Computed values

1. CdO [P4/nmm]: rev-vdW-DF2 cell volume per atom 14 A^3/atom [experimental value: CdO (Fm-3m): volume = 12.94 Å³/atom (diffraction)]
2. Al2PSb [R3m]: PBE+D3(BJ) cell volume per atom 24 A^3/atom
3. HfFe2 [Fd-3m]: revPBE cell volume per atom 15 A^3/atom
4. hexagonal close-packed Ru, at a pressure of 5 GPa: LDA cell volume per atom 13 A^3/atom [experimental value: Ru (P63/mmc) at ambient pressure: volume = 13.57 Å³/atom (diffraction)]
5. CdMgO2 [P4/nmm]: r2SCAN+rVV10 cell volume per atom 13 A^3/atom
6. BaAlSi [P-6m2], -0.5% isotropic strain within the (0001) plane: AM05 cell volume per atom 27 A^3/atom
7. Ti2V2Si3Ge [Pm]: PBE cell volume per atom 14 A^3/atom
8. KSbV2O8 [R-3]: PBE cell volume per atom 16 A^3/atom